Calculated properties

r²SCAN gives Ge: the Ge(001) surface with 1 O, 2 P and 2 H added, structure 0dcc43 a total energy change from the initial state of -3.44 eV.

r²SCAN predicts that LiBO2 [Pna2_1] has a volume of 7 A^3/atom. Experiment gives LiBO2 (P21/c) a volume of 9.26 Å³/atom (diffraction).

PBE predicts that a (110) slab of Y3InN [Pm-3m] has a vacuum work function of 2.6 eV.

PBE gives a (110) slab of CsCl-type YTl [Pm-3m] a surface energy γ of 0.8 J/m2.

r2SCAN+rVV10 gives Au3NbTe4 [P-43m] a formation energy of the most stable exchange antisite pair of 2.59 eV.

PBEsol predicts that Si: the Si(001) surface with 3 O and 1 H added, structure 0edd34 has a total energy change from the initial state of -7.72 eV.

r2SCAN+rVV10 predicts that a (0001) slab of ZnGaTeI [P-3m1] has a semilocal IP of 4.50 eV and an electron affinity χ from a semilocal functional of 3.26 eV.

PBEsol gives HfO2: the (−111) surface of monoclinic HfO2 with 2 F and 1 H added, structure 714177 a total energy change from the initial state of -2.01 eV.

r2SCAN+rVV10 gives Hf2Bi [P4/nmm] a density of 13.09 g cm⁻³, a signed distance to the hull of all other phases (positive above) of 105 meV per atom, a cohesive energy of 5.44 eV per atom and a DOS(E_F) of 0.78 per eV per atom.

r²SCAN predicts that Sr3BeO3Te [P6_3/mmc] has a density of 4.16 g cm⁻³, a signed distance to the hull of all other phases (positive above) of 64 meV per atom and a cohesive energy of 5.18 eV per atom.

r2SCAN+rVV10 gives Tl on Pb's site in PbThI6 [P-31c] a full width at half maximum (FWHM) of the emission band at room temperature of 0.35 eV and a HR factor of the defect of 27.5.

r2SCAN+rVV10 gives CaPbCl6 [R-3] a computed band gap E_g of 1.9 eV.

r2SCAN predicts that GaSb (Zn doping 10^20.7/cm³, Te doping 10^19.7/cm³, growth temp. 700°C, anion share 0.78) has an acceptor ionization energy of 0.0106 eV and a log₁₀(solubility/cm⁻³) of 20.84.

r²SCAN predicts that BaSr2SiO5 [I4/mcm] has a net magnetization of 0.0 μB/atom.

r2SCAN gives 500 °C-annealed ZnSe with a ZnS content of 25% and lithium doping of 10^15.3 cm⁻³ (growth conditions: 1000 °C, anion share 0.83, 10^−1 bar hydrogen) (remark: hydrogen from H2 or its compound with the anion, whichever gives it the lower chemical potential) a log10 of the hole concentration in cm⁻³ of 17.41, a log10 of the compensating charge concentration in cm⁻³ of 12.16 and a solute supersaturation Δμ of -1.69 eV.

r²SCAN predicts that a (001) slab of ThFe2Si2 [I4/mmm] (non-spin-polarized) has a surface energy γ of 1.7 J/m2.